First-principles data

DD-r2SCANH gives C6H4Br2O2Se (#7) (pressure: 1 GPa) a calculated band gap of 5.1 eV.
HSE12 gives Hf2N2Se (#71) a calculated band gap of 3.2 eV.
HSE06 gives Na2FeC5N6H4O3 (#58) ((001)-plane biaxial strain: -3%) a calculated band gap of 4.0 eV. As measured, unstrained Na2FeC5N6H4O3 (Pnnm) has an optical gap of 2.5 eV (single crystal, along c, 100 K, polarized absorption).
HSE06 gives V2MoO8 (Cmm2) a calculated band gap of 2.1 eV.
r2SCAN+SOC predicts that Ta4NbC5 (#87) has a calculated band gap of 0.0 eV.
HSE06 predicts that Co6Al5Ga3 (#6) (Pm ordering, 50% unlike pairs) has a calculated band gap of 0.0 eV.
PBEsol+DMFT predicts that CoPt2Pd3 (#155) has a calculated band gap of 0.0 eV.
PBEsol+DMFT predicts that 1T''-vanadium(IV) telluride ((010)-plane biaxial strain: -1%) has a calculated band gap of 0.0 eV.
r2SCAN+D4 gives Ga3Al3P4N2 (#156) ((11-20)-plane biaxial strain: -1.2%) a calculated band gap of 0.3 eV.
HSE12 predicts that Y2AuZn3 (P4mm) has a calculated band gap of 0.0 eV.
DD-PBE0 predicts that C4H6 (#12) has a calculated band gap of 8.0 eV.
HSE06 gives WNb2S2Se2Te2 (#156) a calculated band gap of 0.0 eV.
HSE06 predicts that Ruddlesden-Popper Ba2ZrO4 has a calculated band gap of 4.6 eV.
optB88-vdW predicts that discandium carbide (#164) has a calculated band gap of 0.0 eV.
PBEsol gives MgTa4InC2 (#187) a calculated band gap of 0.0 eV.
HSE06 gives CaAl2Sb (#123) (using the CaIn2Sb cell parameters) a calculated band gap of 0.0 eV.
r2SCAN+D3(BJ) gives ZrTeSe2 (Pm) (on the lattice of ZrTeS2) a calculated band gap of 0.0 eV.
HSE06 gives V2ZnO (Cmcm) (on the lattice of Ti2ZnO) a calculated band gap of 0.0 eV.
r2SCAN+rVV10 gives GeSSe (#46) a calculated band gap of 1.6 eV.
r2SCAN+rVV10 gives In4Sn4Bi3Sb (#215) a calculated band gap of 0.0 eV.
PBEsol predicts that FeNi3S4 (#215) ((001)-plane biaxial strain: +2%) has a calculated band gap of 0.0 eV.
GW (G0W0 from HSE06) predicts that C6Br4O6Ru2 (C2/m) (at 2 GPa) has a calculated band gap of 4.9 eV.
MS1 predicts that MgLa3Ru (#221) ((001)-plane biaxial strain: +0.5%) has a calculated band gap of 0.0 eV.
HSE06 predicts that Zn3Cd3SSe5 (#156) has a calculated band gap of 1.6 eV.
PBEsol gives CsGaSe2 (#15) a calculated band gap of 2.5 eV.
evGW@r2SCAN gives Cs3NbO8 (#121) (using the Rb3NbO8 cell parameters) a calculated band gap of 6.7 eV.
HSE06 predicts that Ba3CaTe2Se2 (#65) has a calculated band gap of 2.4 eV.
HSE12s gives Ti2PSb (#194) a calculated band gap of 0.0 eV.
r2SCAN0 predicts that MgZn5S4Te2 (R3) has a calculated band gap of 3.4 eV.
HSE06 predicts that BaSrIrMg (#160) ((0001)-plane biaxial strain: +2.4%) has a calculated band gap of 0.0 eV.
r2SCAN+D3(BJ) gives AlAsSe (P21/m) a calculated band gap of 1.2 eV.
TASK gives magnesium disulfate (#2) a calculated band gap of 7.9 eV.